{"formula": "TiBr₂Cl", "sg": "Amm2, No. 38", "xc": "r2SCAN+U+rVV10", "average electron effective mass [m_e]": 8.60}
{"formula": "SrIn2As2", "sg": "P2/m", "xc": "r2SCAN+rVV10", "calculated bandgap energy [eV]": 0.7}
{"formula": "Eu5Sn3H", "sg": "I4/mcm", "xc": "r²SCAN", "maximum integrated spin magnetization within an atomic sphere [μB]": 6.87, "stabilization energy of the best altermagnetic state over the best competing magnetic state [meV per magnetic atom]": -6.4}
{"formula": "CsLiUP2S8", "sg": "R-3c", "xc": "r2SCAN+rVV10", "mh* along c [m_e]": 38}
{"formula": "Zr₄InGe₇", "sg": "I4̄m2, No. 119", "xc": "r²SCAN", "shortest Ge–Ge bond length [angstrom]": 2.64, "minimum In–Ge interatomic distance [angstrom]": 2.71, "minimum Zr–Ge interatomic distance [angstrom]": 2.77}
{"formula": "Sc₄Rh₃Ir", "sg": "I4/mmm, No. 139", "xc": "r²SCAN", "ρλ figure of merit along the worst transport axis [×10⁻¹⁶ Ω m²]": 21.0}
{"formula": "Sr₂FeZrO₆", "sg": "Fm3̄m, No. 225", "xc": "r2SCAN+U", "mean Sr Bader volume [Å³]": 16.2, "mean Fe Bader volume [Å³]": 6.7, "mean Zr Bader volume [Å³]": 9.6, "mean O Bader volume [Å³]": 13.1}
{"formula": "HgMnI₂", "sg": "R3̄m, No. 166", "xc": "r2SCAN+U+rVV10", "mean Bader effective charge QB of Hg [e]": -0.01, "mean Bader effective charge QB of Mn [e]": 1.20, "mean Bader effective charge QB of I [e]": -0.60}
{"formula": "NiPt₂", "sg": "P3̄m1, No. 164", "xc": "r²SCAN", "abs. cross section per particle volume (small sphere in water, 400–700 nm) [μm²/μm³]": 12, "abs. cross section per particle volume (small sphere in water, 700–1350 nm) [μm²/μm³]": 2.5}
{"formula": "FeSb₂Se₄", "sg": "C2/m, No. 12", "xc": "r2SCAN+rVV10", "maximum integrated spin magnetization within an atomic sphere [μB]": 3.37}
{"formula": "Ti₅Co₄Ga", "sg": "P4/mmm, No. 123", "xc": "r²SCAN", "minimum Ti–Co interatomic distance [angstrom]": 2.58, "minimum Ti–Ga interatomic distance [angstrom]": 2.73}
{"formula": "SrAu₉Sn₂", "sg": "R3̄m, No. 166", "xc": "r²SCAN", "ħω_p (intraband, unscreened) [eV]": 4.20, "minimum unscreened ħω_p over polarizations [eV]": 4.08, "lowest plasmon excitation energy [eV]": 11.03, "plasmonic quality factor −ε1/ε2 at 633 nm": 0.59, "solar absorptance of an opaque sample [%]": 34, "visible light transmittance of a 10 nm film [%]": 29}
{"formula": "RbSi₃As₃", "sg": "Pbam, No. 55", "xc": "r2SCAN+rVV10", "formation energy per atom [eV/atom]": -0.3}
{"formula": "Y₂PtAl₆Si₄", "sg": "R3̄m, No. 166", "xc": "r²SCAN", "ρλ figure of merit along the worst transport axis [×10⁻¹⁶ Ω m²]": 90.1}
{"formula": "ScZrS₃", "sg": "P2₁/m, No. 11", "xc": "r²SCAN", "L*": 53, "redness (a*)": -3, "b* (CIELAB color)": -13, "CIELAB chroma C*": 14}
{"formula": "La4Rh3Bi8", "sg": "P-4m2", "xc": "r2SCAN+rVV10", "occupied Bi 6s band center relative to the Fermi level [eV]": -10.87, "6p-projected electron count per Bi site in the occupied bands": 3.3, "occupied Bi 6p band center relative to the Fermi level [eV]": -2.53}
{"formula": "Y₂Ni₃P", "sg": "Fmmm, No. 69", "xc": "r²SCAN", "real permittivity ε′ at 633 nm": -9.3, "imaginary part of the dielectric function at 633 nm": 21}
{"formula": "Tl₂Pu₂Br₇", "sg": "Cmmm, No. 65", "xc": "r2SCAN+U", "Tl 6s PDOS at EF (states/eV/Tl atom)": 0.001, "Tl 6p PDOS at EF (states/eV/Tl atom)": 0.005, "Pu 6d PDOS at EF (states/eV/Pu atom)": 0.046, "Pu 5f PDOS at EF (states/eV/Pu atom)": 4.03, "Br 4p PDOS at EF (states/eV/Br atom)": 0.031}
{"formula": "Cu₃Al₁₄S₂₄", "sg": "Cm, No. 8", "xc": "r²SCAN", "mean Cu Bader volume [Å³]": 13.5, "mean Al Bader volume [Å³]": 4.8, "mean S Bader volume [Å³]": 26.2}
{"formula": "Na₄Y₃BiO₈", "sg": "R3̄m, No. 166", "xc": "HSE06", "calculated bandgap energy [eV]": 4.2}
{"formula": "TaNb₃In₂C₂", "sg": "P3m1, No. 156", "xc": "r²SCAN", "minimum Ta–C interatomic distance [angstrom]": 2.18, "minimum Nb–C interatomic distance [angstrom]": 2.19, "minimum Nb–In interatomic distance [angstrom]": 3.03}
{"formula": "BaSr2RhO5", "sg": "Immm", "xc": "r²SCAN", "bulk modulus B0 [GPa]": 118}
{"formula": "half-Heusler MgPdSb", "sg": "F4̄3m, No. 216", "observed": "Debye temperature 282 K (polycrystal, calorimetric, low-temperature heat capacity)", "xc": "r²SCAN", "remark": "metallic, and in good metals electrons carry most of the heat", "κel at 300 K from the Wiedemann–Franz relation [W m⁻¹ K⁻¹]": 71, "Pugh's ratio B/G": 2.84, "longitudinal sound velocity vL [km/s]": 4.45, "transverse speed of sound [km/s]": 2.18, "Debye sound velocity vD [km/s]": 2.45, "TD [K]": 265, "κL,min [W m⁻¹ K⁻¹]": 0.65}
{"formula": "Sc₄Pd₂AgGa", "sg": "R3̄m, No. 166", "xc": "r²SCAN", "Sc 3d PDOS at EF (states/eV/Sc atom)": 0.72, "Pd 4d PDOS at EF (states/eV/Pd atom)": 0.19, "Ag 4d PDOS at EF (states/eV/Ag atom)": 0.052, "Ga 4s PDOS at EF (states/eV/Ga atom)": 0.030, "Ga 4p PDOS at EF (states/eV/Ga atom)": 0.30}
{"formula": "Ni₂IrCu", "sg": "Cmmm, No. 65", "xc": "r²SCAN", "elastic constant C44 [GPa]": 143, "elastic constant C55 [GPa]": 68.8, "elastic constant C66 [GPa]": 152}
{"formula": "Ta5WMn4", "sg": "P4/mmm", "xc": "r²SCAN", "modulus of elasticity in shear [GPa]": 108, "modulus of elasticity in tension [GPa]": 284, "Poisson's coefficient ν": 0.31, "crystal density [g/cm^3]": 14.8, "incompressibility K [GPa]": 253, "Ranganathan–Ostoja-Starzewski anisotropy index": 0.26}
{"formula": "Rb₂SrMgI₆", "sg": "R3̄, No. 148", "xc": "r2SCAN+rVV10", "calculated bandgap energy [eV]": 4.1}
{"formula": "Ti₅Sn₂C₃", "sg": "R3̄m, No. 166", "xc": "r²SCAN", "abs. cross section per particle volume (small sphere in water, 400–700 nm) [μm²/μm³]": 13, "abs. cross section per particle volume (small sphere in water, 700–1350 nm) [μm²/μm³]": 6.1}
{"formula": "CuAl₆Si₂", "sg": "P6̄2m, No. 189", "xc": "r²SCAN", "spectral width of the hyperbolic regime [eV]": 0.00, "interband ε2 averaged over 800–2500 nm": 79}
{"formula": "ZrPdGa", "sg": "P-6m2", "xc": "r²SCAN", "4d-projected electron count per Zr site in the occupied bands": 2.9, "occupied Zr 4d band center relative to the Fermi level [eV]": -2.22, "4d-projected electron count per Pd site in the occupied bands": 9.2, "occupied Pd 4d band center relative to the Fermi level [eV]": -3.55, "4s-projected electron count per Ga site in the occupied bands": 1.2, "occupied Ga 4s band center relative to the Fermi level [eV]": -6.65}
{"formula": "YCu₄Si₃", "sg": "P4/mmm, No. 123", "xc": "r²SCAN", "ρλ figure of merit along the worst transport axis [×10⁻¹⁶ Ω m²]": 14.6}
{"formula": "C15 DyMn₂", "xc": "r²SCAN", "shortest Mn–Mn bond length [angstrom]": 2.76, "minimum Dy–Mn interatomic distance [angstrom]": 3.24}